## NbF5 (niobium pentafluoride) (space group C2/m, no. 12)
r²SCANh results
a-axis length: 9.596 Å
unit-cell parameter b: 14.428 Å
lattice constant c: 5.027 Å
angle between the a and c axes: 97.55 deg
experiment: a = 9.486, b = 14.297, c = 4.989 Å (single crystal, 100 K, single-crystal XRD, on the paper's own axes)

## marcasite-type iron diselenide
PBE+D3 results
a-axis length: 4.745 Å
unit-cell parameter b: 5.718 Å
lattice constant c: 3.559 Å
experiment: a = 4.8 Å (oP6, on the paper's own axes)

## kesterite CZTS
r²SCAN results
a-axis length: 5.412 Å
lattice constant c: 10.824 Å
experiment: a = 5.424, c = 10.861 Å (kesterite)

## orthoferrite ytterbium ferrite
B3LYP results
a-axis length: 5.591 Å
unit-cell parameter b: 7.670 Å
lattice constant c: 5.273 Å
experiment: a = 5.557, b = 7.57, c = 5.231 Å (powder XRD, on the paper's own axes)

## diyttrium carbide electride
rev-vdW-DF2 results
a-axis length: 3.585 Å
lattice constant c: 18.208 Å
experiment: a = 3.617, c = 17.96 Å (anti-CdCl2 type)

## In(OH)3 (indium hydroxide) (space group R-3, no. 148)
revPBE results
a-axis length: 11.593 Å
lattice constant c: 7.024 Å

## Pb7O4(BO3)Br3 (space group C2/c)
r²SCAN+D3 results
a-axis length: 16.223 Å
unit-cell parameter b: 8.921 Å
lattice constant c: 21.295 Å
angle between the a and c axes: 97.88 deg

## sinoite (disilicon dinitride oxide)
HSE06+D3 results
a-axis length: 8.831 Å
unit-cell parameter b: 5.451 Å
lattice constant c: 4.823 Å
experiment: a = 8.843, b = 5.473, c = 4.835 Å (diffraction, on the paper's own axes)